Simulation summary

demicheleite-(I) (BiSI) in Pnma | r2SCAN+rVV10 | average volume per atom: 30.9 Å^3/atom; vs observed: volume = 29.62 Å³/atom (diffraction)
Ca2IrI in R-3m | r2SCAN+rVV10 | average volume per atom: 28.1 Å^3/atom